SrCu2O4 (I41/a, no. 88), S incorporated on the O sublattice, on 1 of 16 sublattice sites by DD-RSH-CAM => calculated widest gap near the Fermi level 2.278 eV, calculated gap between filled and empty levels 2.278 eV
GaAl5N5P (Cm, no. 8), neutral N vacancy defect (site 5 of 5), 36-atom simulation cell by DD-r²SCANH => calculated widest gap near the Fermi level 1.153 eV, calculated gap between filled and empty levels 1.153 eV, net spin moment of the cell 0.996 μB, largest spin moment on one atom 0.138 μB
Ba3W2O9 (R-3m, no. 166) by HSE06 => calculated widest gap near the Fermi level 4.213 eV, calculated gap between filled and empty levels 4.213 eV
Ca2ZnO3 (Cmc21, no. 36) by PBEsol+D3(BJ) => calculated widest gap near the Fermi level 2.448 eV, calculated gap between filled and empty levels 2.448 eV
Mg3Cd3STe5 (P3m1, no. 156), neutral S vacancy defect, 48-atom simulation cell by PBE0 => calculated widest gap near the Fermi level 1.863 eV, calculated gap between filled and empty levels 1.863 eV
ε-InSe, Y incorporated on the In sublattice (site 2 of 2), on 1 of 16 sublattice sites by DD-r²SCANH => calculated widest gap near the Fermi level 1.612 eV, calculated gap between filled and empty levels 1.612 eV [expt.: undoped InSe (P-6m2): band gap = 1.31 eV (4 K, near-band-edge photoluminescence peak)]
TlCdF2Cl (P4mm, no. 99) by DD-RSH-CAM => calculated widest gap near the Fermi level 5.152 eV, calculated gap between filled and empty levels 5.152 eV
AlB5P4As2 (P3m1) by HSE06 => calculated widest gap near the Fermi level 0.802 eV, calculated gap between filled and empty levels 0.802 eV